DFT results

Q: What does PBEsol give for NbAlCo4 in #216?
A: The elastic tensor component C44 is 117.3 GPa, the maximum spin magnetic moment on a single atom is 0.126 Bohr magnetons, the VRH Poisson's ratio is 0.315, the aggregate compressional wave velocity VP is 6.682 km s⁻¹, the transverse sound velocity vt of the polycrystalline aggregate is 3.476 km s⁻¹ and the Debye temperature from elastic wave velocities is 509.0 K.

Q: What does r2SCAN give for Al4NP2As in #160 (at 6 GPa)?
A: The atomic volume is 17 Å^3/atom.

Task: estimate the rVV10 result for Al2TeS4 in #12.
Answer: CBM effective mass 0.38 m0

Q: What does r2SCAN+D3(BJ) give for hexagonal Sb2Te in #164?
A: The cell length a is 4.308 Å, the lattice constant c is 17.78 Å, the calculated density is 6.471 g/cc, the mean distance to the closest neighbouring atom is 2.981 Å, the shortest Sb nearest-neighbour distance is 2.911 Å and the maximum first-shell bond length around antimony is 3.165 Å.
Measurements on it find a = 4.272, c = 17.633 Å.

Q: What does PBEsol give for BaCuAlSi2 in I-4m2?
A: The DOS within ~0.2 eV of EF is 0.250 states/eV per atom, the ab-plane unscreened plasma frequency is 3.537 eV, the ħω_p,c is 2.687 eV, the ρ0λ averaged over transport directions is 28.70 10⁻¹⁶ Ω m², the ρλ figure of merit for basal-plane transport is 25.33 10⁻¹⁶ Ω m² and the bulk resistivity × MFP, c direction is 39.12 10⁻¹⁶ Ω m².

Q: What does LDA give for MgPb2SnS4 in #10 (+2.4% uniaxial strain along [100])?
A: The atomic volume is 23 Å^3/atom.

Q: What does r2SCAN give for Pt2Ge3S2Se3 in #160 (at 0.5 GPa)?
A: The lowest zone-center optical phonon frequency (negative if imaginary) is -64.68 cm^-1.

Q: What does PBEsol give for LiYAuTl in F-43m?
A: The aggregate compressional wave velocity VP is 3.540 km s⁻¹, the transverse sound velocity vt of the polycrystalline aggregate is 1.923 km s⁻¹ and the Debye temperature from elastic wave velocities is 236.4 K.